DFT results

InGaS2 (P63mc), -1.5% biaxial strain in the (0001) plane / r2SCAN+D3(BJ) / out-of-plane strain ε_⊥ for the (0001) orientation 0.978 %
KCaCO₃F (No. 187) / r²SCAN / unit cell dimension a 5.086 angstrom / c-axis length 4.468 angstrom / density ρ 2.624 g cm⁻³ / mean distance to the closest neighbouring atom 1.772 angstrom / distance from potassium to the closest atom in its first coordination shell 2.775 angstrom / longest K bond length in the first coordination shell 2.936 angstrom [experiment: a = 5.097, c = 4.455 Å (293 K, diffraction)]
SnSrTi₂O₆ (No. 38) / revPBE / V/N 14 A^3/atom
CdZnTe₂ (No. 160), -3.6% biaxial strain parallel to (0001) / bond-order (force field) (remark: without LO-TO splitting) / highest-frequency Γ mode without LO–TO splitting 240 cm^-1